DFT results

| Compound | Symmetry | System | Theory | Remark | Result | measured |
|---|---|---|---|---|---|---|
| zinc-blende InP | F-43m | - | DFT-r2SCAN | - | formation energy -0.38 eV/atom | formation enthalpy -88.7 kJ/mol, or -0.46 eV/atom (298 K) |
| cubic BeMgRb2F6 | Fm-3m | - | TASK | - | calculated band gap 11.05 eV | - |
| cubic VCsF3 | - | - | DFT-HSE06 | - | calculated band gap 4.89 eV | - |
| CoSbSe | Pmn21 | - | DFT-r2SCAN | - | density 7.74 g/cm³; energy above competing phases -46 meV/atom; cohesive energy 3.57 eV/atom | CoSbSe (marcasite type, Pnnm): density 7.68 g/cm³ (298 K, X-ray density) |
| cubic FeNi2Se4 | Fd-3m | - | DFT-r2SCAN | - | net magnetic moment 0.24 μB/atom | - |
| monoclinic CdPb2TeO6 | P2_1/c | - | DFT-r2SCAN | - | volume 14.1 Å³/atom | - |
| monoclinic TcCoCl5 | C2/m | - | r2SCAN+U+rVV10 | - | formation energy -0.95 eV/atom | - |
| hexagonal Mg2CaF6 | P6_3/mcm | - | DFT-HSE06 | - | calculated band gap 9.40 eV | - |
| β-BiI | C2/m | - | DFT-HSE06 | - | calculated least direct gap 1.26 eV | band gap 0.09 eV (ARPES) |
| orthorhombic Ti3Na5O8 | F222 | - | DFT-HSE06 | - | calculated least direct gap 0.72 eV | - |
| cubic spinel Al2ZnS4 | - | - | DFT-HSE06 | - | calculated band gap 3.43 eV | band gap 3.42 eV (spinel) |
| Cu2NiO4 | Pmma | - | DFT-r2SCAN | the magnetic order is undecided | largest atomic moment 0.78 μB; magnetisation 0.34 T; size of the spin polarisation at Fermi level 88 % | - |
| BeB2 | P63mc | - | DFT-r2SCAN | - | bulk modulus 171 GPa | BeB2 (phase not stated): bulk modulus 163 GPa (ceramic, contains small amount of Be2B, density 2.25 g/cm3) |
| 2H-TaTe2 | - | - | rev-vdW-DF2 | - | net magnetic moment 0.00 μB/atom | - |
| rhombohedral IrUPN | R-3m | - | DFT-r2SCAN | the magnetic order is undecided | net magnetic moment 0.31 μB/atom | - |
| delafossite-type TaCuN2 | - | - | DFT-r2SCAN | the crystal is unstable | energy given off on taking up O2 7.47 eV per molecule | - |
| rock-salt NaF | Fm-3m | - | DFT-r2SCAN | - | density 2.88 g/cm³; energy above competing phases -623 meV/atom; cohesive energy 3.93 eV/atom | density 2.79 g/cm³ (cubic, single crystal, 298 K), cohesive energy 181.8 kcal/mol (experimental atomization energy per formula unit) |
| monoclinic Ga3PdGd6 | Cm | - | DFT-r2SCAN | - | formation energy -0.57 eV/atom | - |
| monoclinic SmLiO2 | P2_1/c | - | DFT-r2SCAN | - | formation energy -3.08 eV/atom | - |
| orthorhombic Ni2SiO4 | Pnma | - | r2SCAN+U | - | spin polarisation of a current along its best direction 0.0 %; largest altermagnetic splitting 0.00 eV; mean altermagnetic splitting 0.000 eV; lead of the best altermagnetic order over the best other -0.1 meV per magnetic atom | - |
| cubic CoKF3 | Pm-3m | - | r2SCAN+U | - | largest altermagnetic splitting 0.06 eV; mean altermagnetic splitting 0.010 eV; lead of the best altermagnetic order over the best other 13.4 meV per magnetic atom | - |
| tetragonal LaNaS2 | I4_1/amd | - | DFT-HSE06 | - | calculated least direct gap 3.31 eV | - |
| scheelite-type TcAgO4 | I4_1/a | - | r2SCAN+rVV10 | - | formation energy -1.25 eV/atom | - |
| orthorhombic FeMnHf | Imma | - | DFT-PBEsol | - | density 11.84 g/cm³; states at Fermi level 0.88 per eV per atom | - |
| anti-bixbyite Zn3N2 | - | - | DFT-HSE06 | - | calculated band gap 0.90 eV | Zn3N2 (Ia-3): band gap 0.99 eV (film, optical gaps extrapolated to remove the Moss-Burstein shift) |
| trigonal Al3Cl | P3m1 | - | r2SCAN+rVV10 | - | volume 19.5 Å³/atom | - |
| LaCuSeS | Pnma | - | DFT-PBE | - | density 5.17 g/cm³; energy above competing phases 37 meV/atom; cohesive energy 4.73 eV/atom | - |
| orthorhombic Co9H | Immm | transition: Curie | PBE force theorem, Monte Carlo | - | Curie temperature by the force theorem 1223 K | - |
| V6ReGe | Pm-3 | - | DFT-r2SCAN | - | density 8.69 g/cm³; energy above competing phases 40 meV/atom; cohesive energy 5.24 eV/atom; states at Fermi level 0.76 per eV per atom | - |
| cubic MgCs4I6 | Im-3m | - | r2SCAN+rVV10 | - | formation energy -1.57 eV/atom | - |
| monoclinic Mn6Th4Ge4C3 | C2/m | - | DFT-r2SCAN | - | largest atomic moment 2.96 μB; magnetisation 0.00 T; size of the spin polarisation at Fermi level 0.0 %; lead of parallel spins over the best other order -236 meV per magnetic atom | - |
| rhombohedral Al2Cs3F9 | R3m | - | DFT-r2SCAN | - | density 4.06 g/cm³; energy above competing phases 0 meV/atom; cohesive energy 4.80 eV/atom | - |